Computed values

Formula & Space group & Case & Functional & Result & experiment \\
\hline
Na4DySc3Te8 & R-3m & - & r2SCAN+rVV10 shifted to the HSE06 gap & ordinary-ray index of refraction at a wavelength of 589 nm 3.75; index of refraction for c-polarized light (589 nm) 2.90 & - \\
Mn3TeO8 & Cmc21 & - & r2SCAN+U & average QTAIM charge of Mn 1.90 e; average QTAIM charge of Te 3.41 e; average QTAIM charge of O -1.14 e & - \\
cubic Sr$_{2}$ZnRhO$_{6}$ & Fm$\bar{3}$m & - & r2SCAN meta-GGA & average electron effective mass 1.40 m₀ & - \\
monoclinic NaAuS$_{4}$O$_{14}$ & P2$_{1}$/c & - & r2SCAN meta-GGA & stiffness matrix element C$_{11}$ 27.0 GPa; stiffness matrix element C$_{12}$ 9.7 GPa; stiffness matrix element C$_{13}$ 15.8 GPa; stiffness matrix element C$_{22}$ 48.3 GPa; stiffness matrix element C$_{23}$ 9.2 GPa; stiffness matrix element C$_{33}$ 24.3 GPa & - \\
triclinic PdIrSe$_{6}$ & P$\bar{1}$ & - & r2SCAN+rVV10 & effective mass of holes at 2° to the c-axis 0.89 m₀; hole effective mass at 16° from the b axis 2.7 m₀; hole effective mass at 14° from the a* axis 4.5 m₀ & - \\
hexagonal ErNiP & P6$_{3}$/mmc & - & r2SCAN meta-GGA & real dielectric function ε$_{1}$(633 nm) -1.6; ε$_{2}$ at 633 nm 16 & - \\
Ga4GeSe7 & Pc & - & r2SCAN+rVV10 & hole effective mass along the b axis 1.3 m₀; effective mass of holes at 15° to the a-axis 3.2 m₀; hole effective mass at 15 degrees from the direction perpendicular to the ab plane 5.0 m₀ & - \\
rock-salt TaC & Fm$\bar{3}$m & - & r2SCAN meta-GGA & unscreened Drude plasma energy 8.44 eV; plasmonic quality factor −ε$_{1}$/ε$_{2}$ at 633 nm 1.0; absorptance averaged over the solar spectrum in the opaque limit 30 %; daylight transmission at 10 nm thickness 46 %; average interband ε₂ between 800 and 2500 nm 12 & plasma energy 7.9 eV (fit to optical phase data) \\
monoclinic Li$_{3}$CeU$_{2}$S$_{6}$ & C2/m & - & HSE06 hybrid DFT & calculated smallest valence-to-conduction band separation at the same k-point 0.40 eV & - \\
tetragonal Y$_{3}$RuAu$_{2}$ & P4/mmm & - & r2SCAN meta-GGA & width of the photon-energy range with hyperbolic dispersion 0.00 eV; average interband ε₂ between 800 and 2500 nm 28 & - \\
orthorhombic La$_{4}$SnSbO & Cmcm & - & r2SCAN+rVV10 & mean Bader atomic volume of lanthanum 25.6 Å3; mean Bader atomic volume of tin 44.4 Å3; mean Bader atomic volume of antimony 44.5 Å3; mean Bader atomic volume of oxygen 12.8 Å3 & - \\
monoclinic Y$_{2}$NiGe & P2$_{1}$/m & - & r2SCAN meta-GGA & 4d orbital population per Y atom (occupied states) 2.0; DOS-weighted average of E − E$_{F}$ over occupied Y 4d states -2.00 eV; 3d orbital population per Ni atom (occupied states) 8.9; DOS-weighted average of E − E$_{F}$ over occupied Ni 3d states -1.81 eV; 4s orbital population per Ge atom (occupied states) 1.4; DOS-weighted average of E − E$_{F}$ over occupied Ge 4s states -8.69 eV & - \\
monoclinic Ag$_{4}$SF$_{3}$ & P2/c & - & r2SCAN meta-GGA & atomic volume 15.2 Å³ per atom & - \\
tetragonal Sc$_{2}$RuInC & P4/mmm & 99Ru nuclear gamma resonance (NGR) spectrum & r2SCAN meta-GGA & Ru IS vs. Ru metal -0.17 mm/s; Ru quadrupole coupling constant -1.42 mm/s; electric field gradient V$_{zz}$ at Ru -18.3 ×10²¹ V/m²; η of the EFG at Ru 0.00 & - \\
monoclinic CoZn$_{5}$ & Cm & - & r2SCAN meta-GGA & nearest-neighbour spacing d(Zn–Zn) 2.57 Å; Co–Zn nearest-neighbor distance 2.59 Å & - \\
monoclinic Nb$_{2}$RhIrGe$_{2}$ & Pm & - & r2SCAN meta-GGA & slope of E$_{g}$ versus pressure -4.2 meV/GPa; calculated band gap volume deformation potential 0.84 eV; calculated slope of the minimum direct gap vs. ln(V/V$_{0}$) 0.44 eV; bulk modulus (K) 197 GPa & - \\
monoclinic SnBiP & C2/m & - & r2SCAN+rVV10 & average QTAIM charge of Sn 0.36 e; average QTAIM charge of Bi -0.03 e; average QTAIM charge of P -0.33 e & - \\
ε-Ag$_{3}$Sn & Pmmn & - & r2SCAN meta-GGA & ε$_{2}$^inter(3 eV) 10; ε$_{2}$^inter(5 eV) 3.7 & - \\
orthorhombic La$_{3}$Pt$_{4}$In$_{4}$ & Immm & - & r2SCAN meta-GGA & stiffness matrix element C$_{11}$ 122 GPa; stiffness matrix element C$_{12}$ 100 GPa; stiffness matrix element C$_{13}$ 95.0 GPa; stiffness matrix element C$_{22}$ 125 GPa; stiffness matrix element C$_{23}$ 69.4 GPa; stiffness matrix element C$_{33}$ 126 GPa & - \\
cubic La$_{4}$Ir$_{7}$Ge$_{6}$ & Im$\bar{3}$m & - & r2SCAN meta-GGA & Ir–Ge nearest-neighbor distance 2.60 Å; La–Ir nearest-neighbor distance 3.05 Å & - \\
monoclinic Zr$_{3}$Zn$_{4}$Ga$_{2}$ & C2/m & - & r2SCAN meta-GGA & ε$_{2}$^inter(3 eV) 13; ε$_{2}$^inter(5 eV) 12 & - \\
monoclinic CsRbAg$_{2}$HfTe$_{4}$ & P2 & - & r2SCAN+rVV10 & absolute value of the nuclear quadrupole coupling constant of rubidium 5.81 MHz; highest NQR transition frequency for Rb 3.05 MHz; electric field gradient V$_{zz}$ at Hf -1.71 ×10²¹ V/m²; η of the EFG at Hf 0.14; absolute value of the nuclear quadrupole coupling constant of hafnium 139 MHz; highest NQR transition frequency for Hf 29.8 MHz & - \\
tetragonal Cu$_{2}$MgSnSe$_{4}$ & I$\bar{4}$ & - & r2SCAN meta-GGA & effective mass of conduction electrons within the a–b plane 0.088 m₀; electron effective mass along c 0.092 m₀ & - \\
orthorhombic ScZn$_{2}$In & Ama2 & - & r2SCAN meta-GGA & partial DOS of Sc 3d states at E$_{F}$ per eV and Sc atom 0.81; partial DOS of Zn 3d states at E$_{F}$ per eV and Zn atom 0.008; partial DOS of In 5s states at E$_{F}$ per eV and In atom 0.023; partial DOS of In 5p states at E$_{F}$ per eV and In atom 0.22 & - \\
tetragonal CsCaI$_{2}$Cl & P4/mmm & - & r2SCAN+rVV10 & formation energy -2.11 eV/atom & - \\
monoclinic RbAlS$_{3}$ & Cc & - & r2SCAN+rVV10 & average electron effective mass 2.30 m₀ & - \\
Ti5Al2 & C2/m & - & r2SCAN meta-GGA & atomic volume 16.7 Å³ per atom & - \\
C11H23N3OS2 & P-1 & - & r2SCAN+rVV10 & electron DOS effective mass 7.8 m₀; effective density of states in the conduction band at 300 K 5.4e+20 per cm³; gap to the next-higher conduction band 0.05 eV; m$_{dh}$* 26 m₀; N$_{v}$ at 300 K 3.4e+21 per cm³; energy separation ΔE to the next valence band 0.00 eV & - \\
C13H10CdFNO5 & P-1 & - & r2SCAN+rVV10 & stiffness matrix element C$_{24}$ -2.4 GPa; stiffness matrix element C$_{25}$ -2.3 GPa; stiffness matrix element C$_{26}$ 1.7 GPa; stiffness matrix element C$_{34}$ -3.1 GPa; stiffness matrix element C$_{35}$ -2.0 GPa; stiffness matrix element C$_{36}$ 0.9 GPa & - \\
tetragonal Ta$_{5}$VPt$_{2}$ & P$\bar{4}$m2 & - & r2SCAN meta-GGA & saturation magnetization 0.089 T; spin polarization P at the Fermi energy 18 % & - \\
rhombohedral YPd$_{4}$Ga$_{2}$Al & R$\bar{3}$m & - & r2SCAN meta-GGA & unscreened Drude plasma energy 5.84 eV; smallest principal Drude plasma energy ħω_p 4.88 eV; lowest-energy plasmon 13.02 eV; plasmonic quality factor −ε$_{1}$/ε$_{2}$ at 633 nm 1.4; absorptance averaged over the solar spectrum in the opaque limit 29 %; daylight transmission at 10 nm thickness 46 % & - \\
K2InPuBr6 & P21/c & - & r2SCAN+U & mean Bader atomic volume of potassium 23.3 Å3; mean Bader atomic volume of indium 31.9 Å3; mean Bader atomic volume of plutonium 21.5 Å3; mean Bader atomic volume of bromine 44.3 Å3 & - \\